Computed values

NaInTe2 (space group I-42d), light: 520, lifetime: 1, gap: HSE06, bands: semilocal by HSE06, with r2SCAN's spin-orbit correction => calculated band gap in the cell 1.95 eV
Ba4As2Te (space group Pnma, No. 62) by HSE06, with r2SCAN's spin-orbit correction => calculated band gap in the cell 1.68 eV
RaAu2S2 (space group I41/amd), light: 405, lifetime: 1, gap: HSE06, bands: semilocal by HSE06, with r2SCAN's spin-orbit correction => calculated band gap in the cell 2.66 eV
BiAsTeSe2 (space group R3m, No. 160) by HSE06, with r2SCAN's spin-orbit correction => calculated band gap in the cell 0.29 eV
YZnAsO (space group P4/nmm, No. 129), light: lamp, lifetime: 1, gap: HSE06, bands: semilocal by HSE06, with r2SCAN's spin-orbit correction => calculated band gap in the cell 1.71 eV; vs observed: band gap 1.9 eV (optical)
CuAlSeS (space group Pna21), light: 405, lifetime: 1, gap: HSE06, bands: semilocal by HSE06, with r2SCAN's spin-orbit correction => calculated band gap in the cell 2.81 eV
Ba4Sb2Te (space group I-42d), light: 638, lifetime: 1, gap: G0W0, bands: semilocal by G₀W₀@r2SCAN, with r2SCAN's spin-orbit correction => calculated band gap in the cell 1.74 eV
In3Te4Br (space group Cc, No. 9) by HSE06, with r2SCAN's spin-orbit correction => calculated band gap in the cell 1.50 eV
Zn2SnSe4 (space group I-42m, No. 121), light: 520, lifetime: 1, gap: HSE06, bands: semilocal by HSE06, with r2SCAN's spin-orbit correction => calculated band gap in the cell 1.96 eV
Zn2SeS (space group Pna21, No. 33), light: 405, lifetime: 1, gap: HSE06, bands: semilocal by HSE06, with r2SCAN's spin-orbit correction => calculated band gap in the cell 2.91 eV
Ba2AsI (space group R-3m, No. 166), light: lamp, lifetime: 1, gap: HSE06, bands: semilocal by HSE06, with r2SCAN's spin-orbit correction => calculated band gap in the cell 1.87 eV
CdZn2TeSe2 (space group Cc, No. 9), light: lamp, lifetime: 1, gap: HSE06, bands: semilocal by HSE06, with r2SCAN's spin-orbit correction => calculated band gap in the cell 1.73 eV
In13P11S3 (space group P3, No. 143), light: lamp, lifetime: 1, gap: HSE06, bands: semilocal by HSE06, with r2SCAN's spin-orbit correction => calculated band gap in the cell 1.64 eV
MgZnTe2 (space group P-4m2, No. 115), light: 520, lifetime: 1, gap: HSE06, bands: semilocal by HSE06, with r2SCAN's spin-orbit correction => calculated band gap in the cell 2.21 eV
Ba2Sr2BiSbTe (space group I212121, No. 24), light: sun, lifetime: 1, gap: HSE06, bands: semilocal by HSE06, with r2SCAN's spin-orbit correction => calculated band gap in the cell 1.26 eV
AgZn2InSe4 (space group I-4, No. 82), light: sun, lifetime: 1, gap: HSE06, bands: hse06 by HSE06, with r2SCAN's spin-orbit correction => calculated band gap in the cell 1.36 eV